{"compound": "SrGaTaO₅", "space_group": "C2/c, No. 15", "method": "HSE06", "theoretical energy band gap [eV]": 5.16}
{"compound": "ZrTaSn₂Te₈", "space_group": "P2/m, No. 10", "method": "HSE06+D3(BJ)", "electronic DOS in a window of about ±0.4 eV centered on the Fermi energy [states/eV per atom]": 0.288}
{"compound": "TaMnRhPt", "space_group": "Pmmm, No. 47", "system": "uud state", "method": "PBEsol", "maximum site-projected spin moment [μB]": 2.262, "electronic DOS in a window of about ±0.4 eV centered on the Fermi energy [states/eV per atom]": 0.712, "spin polarization around the Fermi energy [%]": -5.87}
{"compound": "Ti₂Co₃Ni₂Al₃", "space_group": "P4mm, No. 99", "system": "+4.5% axial strain in the [100] direction", "method": "PBEsol", "magnetization M [μ_B/atom]": 0.02}
{"compound": "W₂MoSi₂", "space_group": "P4/mbm, No. 127", "method": "HSE06", "theoretical energy band gap [eV]": 0.00}
{"compound": "CdSn3O4", "space_group": "I4mm", "method": "HSE06+D3", "lattice parameter along the a axis [Å]": 5.377, "cell length c [Å]": 9.278, "density [g cm⁻³]": 6.592, "average nearest-neighbour interatomic distance [Å]": 2.187, "d_min(Cd–first shell) [Å]": 2.257, "longest Cd–neighbour distance in the first coordination sphere [Å]": 2.257}
{"compound": "rutile VO₂", "system": "-0.75% axial strain in the [110] direction", "method": "PBEsol", "average volume per atom [Å3/atom]": 9.6, "measured": "unstrained VO2 (P42/mnm): volume 9.77 Å³/atom (diffraction)"}
{"compound": "H₂CoO₂", "system": "2D sheet, 120° spin configuration", "method": "PBEsol", "magnetization M [μ_B/atom]": 0.00}